Measurements on ScPO4 (I41/amd) find a volume of 10.50 Å³/atom (diffraction).
Q: What does MS2 give for zircon-type ScPO4 [I41/amd]?
A: The volume is 10 Å³/atom.

When CrB2 (P6/mmm) is measured, the formation enthalpy is -30 kcal/mol (298 K).
Q: What does r²SCANh give for AlB2-type chromium diboride?
A: The energy of formation is -0.3 eV/atom.

Task: estimate the BEEF-vdW result for C15 ZrV2.
Answer: spin moment of V 0.00 μB

Task: estimate the vdW-DF-cx result for tenorite (cupric oxide) (remark: the same as without the splitting, since it is a metal in vdW-DF-cx).
Answer: highest phonon at Γ with LO-TO splitting 532 cm⁻¹

Q: What does HSEsol give for beta-sodium borohydride [P4_2/nmc, #137]?
A: The volume is 9 Å³/atom.

When Be4B (P4/nmm) is measured, the volume is 8.00 Å³/atom (diffraction).
Q: What does rev-vdW-DF2 give for tetraberyllium boride [P4/nmm, #129]?
A: The volume is 8 Å³/atom.

Experimentally, Tl2TeBr6 (P4/mnc) has a = 7.468, c = 10.682 Å (diffraction).
Q: What does optB86b-vdW give for Tl2TeBr6 [P4/mnc, #128]?
A: The lattice constant a is 7.292 Å and the lattice constant c is 11.065 Å.

Measurements on Ba4Ga4SnSe12 (P-421c) find a band gap of 2.16 eV (tetragonal).
Q: What does revPBE give for Ba4Ga4SnSe12 [P-421c]?
A: The computed band gap is 1.4 eV.

Measurements on MnAl2O4 (Fd-3m) find a bulk modulus of 200 GPa (single crystal, Brillouin scattering).
Q: What does GGA-PBE give for manganese aluminate spinel [Fd-3m, #227]?
A: The bulk modulus is 180 GPa.

Q: What does GGA-PBE give for LiSn2As2 [R-3m, #166]?
A: The longitudinal speed of sound is 3.25 km/s, the transverse speed of sound is 1.75 km/s and the Debye temperature is 193 K.

Experiment gives GaBO3 (R-3c) a = 4.566, c = 14.176 Å (single crystal, 100 K, single-crystal X-ray diffraction).
Q: What does rev-vdW-DF2 give for calcite-type gallium borate [R-3c, #167]?
A: The lattice constant a is 4.612 Å and the lattice constant c is 14.271 Å.

In the lab, Cu (Fm-3m) shows a volume of 11.81 Å³/atom (diffraction).
Q: What does HSE give for fcc copper?
A: The volume is 12 Å³/atom.

In experiments on RbCuZrSe3 (Cmcm), the band gap is 0.95 eV (diffuse reflectance).
Q: What does HSE06+D3 give for RbCuZrSe3 [Cmcm]?
A: The computed band gap is 0.9 eV.

Task: estimate the DFT-LDA result for K2CuGa3Se6 [C2/c, #15].
Answer: computed band gap 1.3 eV

Q: What does HSE06+D3 give for Na2CdSnS4 [C2, #5]?
A: The computed least direct gap is 3.08 eV.

Experimentally, TiAl3 (I4/mmm) has a = 3.85, c = 8.6 Å (TiAl3 type (DO22)).
Q: What does AM05 give for D022 titanium trialuminide?
A: The lattice constant a is 3.815 Å and the lattice constant c is 8.546 Å.

Experiment gives CuRh2S4 (Fd-3m) a = 9.79 Å (spinel).
Q: What does PBE+D3 give for spinel CuRh2S4 [Fd-3m, #227]?
A: The lattice constant a is 9.749 Å.

Experimentally, SnTe (Fm-3m) has a bulk modulus of 37.8 GPa (isotropic average of measured elastic constants).
Q: What does r²SCAN+D3 give for rock salt tin telluride [Fm-3m, #225]?
A: The bulk modulus is 46 GPa.

In the lab, Cu2CdGeS4 (Pmn21) shows a band gap of 2.05 eV (orthorhombic).
Task: estimate the revPBE+D3 result for wurtzite-stannite copper cadmium germanium sulfide.
Answer: computed least direct gap 0.60 eV

Experimentally, Cr3B4 (Immm) has a formation enthalpy of -281.2 kJ/mol (orthorhombic, 298 K).
Q: What does GGA-PBE give for Cr3B4 [Immm]?
A: The energy of formation is -0.5 eV/atom.

Experimentally, CeO2 (Fm-3m) has a shear modulus of 82.7 GPa (cubic fluorite, ceramic, ultrasonic shear sound speed and XRD density), a Young's modulus of 249 GPa (fluorite, polycrystal, 298 K), a Poisson's ratio of 0.3 (fluorite, 298 K), a C11 of 403 GPa (fluorite, single crystal, 298 K) and a C12 of 105 GPa (fluorite, single crystal, 298 K).
Q: What does BLYP give for fluorite ceria?
A: The isotropic shear modulus is 65.0 GPa, the isotropic Young's modulus is 172 GPa, the isotropic Poisson's ratio is 0.322, the elastic constant C11 is 312 GPa, the elastic constant C12 is 85.1 GPa and the elastic constant C13 is 85.1 GPa.

Experimentally, ZnSiP2 (I-42d) has a formation enthalpy of -123.9 kJ/mol.
Task: estimate the HSEsol result for chalcopyrite-type zinc silicon phosphide.
Answer: energy of formation -0.4 eV/atom

When AgF (Fm-3m) is measured, the zone-centre TO phonon is 170 cm⁻¹ (NaCl structure).
Task: estimate the MS2 result for rock salt silver fluoride.
Answer: TO phonon at Γ 187 cm⁻¹

When Lu (P63/mmc) is measured, the C33 is 80.9 GPa (295 K, measured values compiled by Hearmon), the C44 is 26.8 GPa (295 K, measured values compiled by Hearmon) and the C66 is 27.1 GPa (hcp, single crystal, 300.1 K).
Q: What does vdW-DF3-opt2 give for hexagonal close-packed lutetium?
A: The elastic constant C33 is 102 GPa, the elastic constant C44 is 33.0 GPa and the elastic constant C66 is 34.0 GPa.